Calculated properties

Task: estimate the DFT-HSE06 result for FeAlGe [P4/nmm].
Answer: calculated band gap 0.00 eV

Q: What does DFT-HSE06 give for Sc$_2$InAl$_2$N$_5$ [#12]?
A: The calculated band gap is 3.00 eV.

Task: estimate the DFT-r2SCAN result for W5Al [P4/mmm] (on the lattice of Cr5Al).
Answer: calculated band gap 0.00 eV

Task: estimate the revM06 result for Al$_3$BN$_2$P$_2$ [#6].
Answer: calculated band gap 2.22 eV

Task: estimate the HSE06+D3(BJ) result for GeSnS2Se2 [Cm].
Answer: calculated band gap 1.12 eV

Task: estimate the optB86b-vdW result for SnPS$_3$ [#148] ([11$\bar{2}$0] axis strained by -3%, remaining dimensions unchanged).
Answer: calculated band gap 1.41 eV

Task: estimate the r²SCANh result for GaB$_2$P$_3$ [#156] ((0001) in-plane biaxial strain of +1.6%).
Answer: calculated band gap 1.05 eV

Q: What does DFT (LDA) give for Tl2SnPbSe3 [Cm] (on the lattice of Tl2SnPbS3)?
A: The calculated band gap is 0.00 eV.

Q: What does HISS give for NiO$_2$F$_2$ [#2] (-2.4% uniaxial strain parallel to [010])?
A: The calculated band gap is 2.65 eV.

Q: What does DD-r²SCANH+SOC give for InAl$_3$PSb$_3$ [#160] ([11$\bar{2}$0] axis strained by -3%, remaining dimensions unchanged)?
A: The calculated band gap is 0.97 eV.

Task: estimate the DFT-HSE06 result for SrCd$_2$O$_3$ [#65].
Answer: calculated band gap 0.90 eV

Experiment gives unstrained TaIrGe (cubic half-Heusler (LiAlSi-type), F-43m) a band gap of 1.64 eV (ceramic, 300 K, UV-vis diffuse reflectance).
Task: estimate the DD-RSH-CAM result for half-Heusler TaIrGe (cell parameters taken from TaIrSi).
Answer: calculated band gap 1.42 eV

Task: estimate the DFT-HSE06 result for Ca$_2$PtAu [#123].
Answer: calculated band gap 0.00 eV

Measurements on BP (zinc blende, F-43m) find a band gap of 2.0 eV.
Q: What does DFT-HSE06 give for wurtzite boron monophosphide [#186]?
A: The calculated band gap is 1.72 eV.

In experiments on CuInTe2 (I-42d), the band gap is 0.95 eV.
Task: estimate the MS0 result for CuAu-ordered CuInTe2 [P-4m2] (remark: doubtful: the gap is so narrow that the bands may be crossed or inverted).
Answer: calculated band gap 0.14 eV

Task: estimate the r²SCAN0 result for CdAl$_4$As$_4$S [#160].
Answer: calculated band gap 3.11 eV